[r²SCAN] Au₂S₂Y₇ (No. 44): bulk modulus under hydrostatic loading = 66.3 GPa
[r²SCAN] MgSc (No. 129): bulk modulus under hydrostatic loading = 48.0 GPa
[r²SCAN] In₃N₂Y₉ (No. 164): bulk modulus under hydrostatic loading = 71.6 GPa
[r2SCAN+rVV10] indium sulfide (No. 109): bulk modulus under hydrostatic loading = 21.3 GPa [experiment: In2S3 (I41/amd): bulk modulus = 63 GPa (powder, high-pressure X-ray diffraction)]
[r²SCAN] GaSbY₂Zr₂ (No. 107): bulk modulus under hydrostatic loading = 69.2 GPa
[r²SCAN] AsAuC₂Sc₄ (No. 187): bulk modulus under hydrostatic loading = 111 GPa
[r2SCAN+rVV10] Cs₃Na₂P₃Sn (No. 64): bulk modulus under hydrostatic loading = 23.1 GPa
[r²SCAN] La2Zr2O5Se2 (I4/mmm): bulk modulus under hydrostatic loading = 109 GPa